DFT results

[HSE06] EuZn₂P₂ [P-3m1, no. 164]: lattice constant a = 4.089 Å, c lattice constant = 7.008 Å [measured: a = 4.087, c = 7.007 Å (300 K, powder XRD)]
[LAK] CdI2-type TiCl₂ (remark: it relaxed far from the starting structure): calculated smallest valence-to-conduction band separation at the same k-point = 1.24 eV
[HSE06+D3] zincospiroffite (Zn₂Te₃O₈): calculated electronic band gap = 4.79 eV [measured: band gap = 3.75 eV (single crystal, optical absorption)]
[G0W0 from PBE] Cs₂Hg₃I₈ [Cm, no. 8], r2SCAN+rVV10 optimized structure: calculated electronic band gap = 3.02 eV
[vdW-DF-cx] Ag7PbP3S12 [P21/c]: formation energy from the elements = -0.22 eV per atom
[optB86b-vdW] NaCrSi₂O₆ pyroxene: B0 = 122 GPa [measured: bulk modulus = 127.5 GPa (single crystal, single-crystal X-ray P-V data to 9.28 GPa)]
[PBE] FeSi2 [Cmce]: spin magnetic moment of Fe = 0.00 μB
[B3LYP] geikielite (MgTiO3) [R-3] (remark: the highest polar mode's): ωTO(Γ) = 714 cm-1
[r2SCAN+D4] corundum-type Mg₄Ta₂O₉ (remark: the highest polar mode's): ωTO(Γ) = 769 cm-1
[revPBE] orthorhombic GdScO₃: static dielectric constant κ = 33.9 [measured: static permittivity = 23.8 (capacitance at room temperature)]
[revTPSS] orthorhombic PdGe: formation energy from the elements = -0.51 eV per atom
[HSE06+D3] LaTi2Al20 [Fd-3m]: cell volume per atom = 16.4 Å³ per atom [measured: volume = 17.52 Å³/atom (298 K, diffraction)]
[LDA] NaOsO₃ [Pnma, no. 62]: effective isotropic shear modulus μ = 95.5 GPa, aggregate Young's modulus = 241 GPa, orientation-averaged Poisson's ratio = 0.263, elastic modulus C11 = 307 GPa, elastic modulus C12 = 70.9 GPa, elastic modulus C13 = 163 GPa
[rev-vdW-DF2] T′-Nd2CuO4 [I4/mmm] (remark: 4f moments left out): net magnetic moment μ = 0.01 Bohr magnetons per atom
[revPBE] ZrI₃ [Pmmn, no. 59] (remark: it relaxed far from the starting structure): formation energy from the elements = -1.00 eV per atom [measured: ZrI3 (phase not stated): formation enthalpy = -397.48 kJ/mol (298 K)]
[PBEsol] Pb₄V₂O₄(Se₂O₅)(SeO₃)₄ [Fdd2, no. 43]: lattice constant a = 12.218 Å, lattice parameter b = 24.954 Å, c lattice constant = 13.054 Å [measured: a = 12.215, b = 25.029, c = 13.015 Å (296 K, diffraction, on the paper's own axes)]